First-principles data

SevenNet-0 (machine-learned potential) predicts that tetragonal La$_{2}$NiIn$_{5}$Ga$_{5}$ (I$\bar{4}$m2, tetragonal) (+1.6% (001) biaxial strain, out-of-plane dimension fixed) has a strain-induced change in total energy of 3.692 meV atom⁻¹ and a mean in-plane normal stress in the tension-positive convention of 1.519 GPa.
PBE predicts that AuBe5-type HfNi$_{5}$ (-1.5% axial strain in the [110] direction) (remark: doubtful) has a magnetic moment of 0.07 μB per atom.
r²SCAN gives antifluorite Li2Se (Fm-3m) (+1.5% biaxial strain in the (110) plane) a volume of 18.5 Å³/atom. In experiments on unstrained Li2Se (Fm-3m), the volume is 18.05 Å³/atom (diffraction).
Stillinger-Weber (force field) gives orthorhombic CdHg$_{4}$SSe$_{4}$ (Imm2, orthorhombic) a bulk elastic modulus of 54 GPa.